Computed values

Q: What does rSCAN give for Ga₂S₂Se (Imm2, #44) (remark: doubtful: it includes the strain energy of another functional's geometry)?
A: The E_f is -0.78 eV per atom.

Task: estimate the LDA result for Sc3WO (Pm-3m).
Answer: E_f -1.23 eV per atom

Task: estimate the r2SCAN result for Ti2AuNiAl2 (P-6m2).
Answer: E_f -0.50 eV per atom

Task: estimate the RPA@r2SCAN result for InPd (P6₃/mmc, #194).
Answer: E_f -0.50 eV per atom
In the lab, InPd (Pm-3m) shows a formation enthalpy of -122.8 kJ/mol (powder, 320 K, liquid-tin solution calorimetry).

Task: estimate the PBEsol result for CaAgP (P6₃/mmc, #194).
Answer: E_f -0.77 eV per atom

Q: What does r2SCAN give for CsK₄CuO₂Se (P4/mmm, #123)?
A: The E_f is -1.22 eV per atom.

Q: What does r2SCAN+rVV10 give for ScTiAu₂ (P4/mmm, #123)?
A: The E_f is -0.62 eV per atom.

Q: What does PET-OMat-S (machine-learned potential) give for Nb₂WCN₂ (Amm2, #38)?
A: The E_f is -0.63 eV per atom.

Q: What does MACE-MPA-0 (machine-learned potential) give for Ba2Lu2O5 (P4/mmm)?
A: The E_f is -3.26 eV per atom.

Q: What does r2SCAN+SOC give for Zr2AgZn (P4/mmm)?
A: The E_f is -0.15 eV per atom.

Task: estimate the SCAN+rVV10 result for Te4As3PI4 (P3m1).
Answer: E_f -0.19 eV per atom

Q: What does r2SCAN give for KTlInNbTe₄ (I222, #23)?
A: The E_f is -0.58 eV per atom.